Task: estimate the r2SCAN+rVV10 result for CuGaP2S6 in P-31c.
Answer: net magnetization 0.00 μ_B/atom

Task: estimate the r2SCAN+rVV10 result for mercury oxide in I4<sub>1</sub>/acd, No. 142.
Answer: net magnetization 0.00 μ_B/atom

Task: estimate the r2SCAN meta-GGA result for Pt2 Rb1 S3 in R-3m, No. 166.
Answer: net magnetization 0.00 μ_B/atom

Task: estimate the r2SCAN+D4 result for Br3 Cl6 P1 in P1, No. 1.
Answer: net magnetization 0.00 μ_B/atom

Task: estimate the r2SCAN meta-GGA result for VRu2Pd in P63/mmc (remark: the magnetic order is undecided).
Answer: net magnetization 0.09 μ_B/atom

Task: estimate the r2SCAN+U result for Co2 Cr1 O6 Sb1 in R3, No. 146.
Answer: net magnetization 0.30 μ_B/atom

Task: estimate the DFT (PBE) result for Li2 O3 Tc1 in C2/m, No. 12.
Answer: net magnetization 0.00 μ_B/atom

Q: What does r2SCAN meta-GGA give for Fe1 Ge1 Mn4 Sb2 in C222<sub>1</sub>, No. 20?
A: The net magnetization is 2.21 μ_B/atom.

Task: estimate the DFT (PBE) result for NiIr in I41/amd.
Answer: net magnetization 0.00 μ_B/atom

Q: What does r2SCAN meta-GGA give for lithium metagallate in I-42d, No. 122?
A: The net magnetization is 0.00 μ_B/atom.

Q: What does DFT (PBE) give for MgSn2F6 in Fdd2?
A: The net magnetization is 0.00 μ_B/atom.

Q: What does r2SCAN meta-GGA give for NdHg in Pm-3m (remark: 4f moments left out)?
A: The net magnetization is 0.24 μ_B/atom.

Task: estimate the r2SCAN meta-GGA result for Cu2 Li5 Nd1 in Cmcm, No. 63 (remark: 4f moments left out).
Answer: net magnetization 0.00 μ_B/atom

Q: What does r2SCAN+U give for spinel NiFeAlO<sub>4</sub> in Imma, No. 74?
A: The net magnetization is 1.00 μ_B/atom.
As measured, NiFeAlO4 (spinel, Fd-3m) has a saturation moment per atom of 0.0914 μB (0 K, slowly cooled).

Q: What does DFT (PBE) give for Au7 I1 P10 in P-31m, No. 162?
A: The net magnetization is 0.00 μ_B/atom.

Q: What does r2SCAN meta-GGA give for Ir3 La2 Rh1 Si4 in Ibam, No. 72?
A: The net magnetization is 0.00 μ_B/atom.

Task: estimate the r2SCAN+U result for F4 Ir1 Li1 in P2<sub>1</sub>2<sub>1</sub>2, No. 18.
Answer: net magnetization 0.00 μ_B/atom

Q: What does r2SCAN+U+rVV10 give for NaNiPO4·3H2O in P3 (remark: the magnetic order is undecided)?
A: The net magnetization is 0.12 μ_B/atom.

Q: What does DFT (PBE) give for Y3ZrIn4 in Im-3m?
A: The net magnetization is 0.00 μ_B/atom.

Q: What does r2SCAN+rVV10 give for Bi1 Br2 Cu1 S1 in Cmcm, No. 63?
A: The net magnetization is 0.00 μ_B/atom.

Task: estimate the r2SCAN meta-GGA result for Ge1 Os1 Tc1 V1 in F-43m, No. 216.
Answer: net magnetization 0.00 μ_B/atom

Q: What does r2SCAN+U give for TiNb2O3 in P4/mmm?
A: The net magnetization is 0.00 μ_B/atom.

Q: What does r2SCAN meta-GGA give for Al2 Be1 P4 Si1 in Pc, No. 7?
A: The net magnetization is 0.00 μ_B/atom.

Task: estimate the r2SCAN+U result for cobalt(IV) fluoride in P-1, No. 2.
Answer: net magnetization 0.00 μ_B/atom

Q: What does r2SCAN+rVV10 give for K9 Mg8 O30 Sb7 in Cm, No. 8?
A: The net magnetization is 0.00 μ_B/atom.

Task: estimate the r2SCAN meta-GGA result for Al1 Pd1 Ti1 in P-62m, No. 189.
Answer: net magnetization 0.07 μ_B/atom

Q: What does r2SCAN+U give for K2GdUO6 in Fm-3m?
A: The net magnetization is 0.60 μ_B/atom.

Task: estimate the r2SCAN meta-GGA result for Al3 Ni2 Y1 in Cmcm, No. 63.
Answer: net magnetization 0.00 μ_B/atom

Q: What does r2SCAN+U give for F4 K1 V1 in Pnma, No. 62?
A: The net magnetization is 0.00 μ_B/atom.

Task: estimate the r2SCAN meta-GGA result for Pb2MgWO6 in C2/m.
Answer: net magnetization 0.00 μ_B/atom

Task: estimate the r2SCAN meta-GGA result for Fe1 Ni1 in Pm-3m, No. 221.
Answer: net magnetization 1.90 μ_B/atom
When Fe1 Ni1 (alloy, Fm-3m) is measured, the saturation moment per atom is 1.64 μB (magnetic induction).

Q: What does DFT (PBE) give for H4 Mg1 V1 in R-3m, No. 166?
A: The net magnetization is 0.16 μ_B/atom.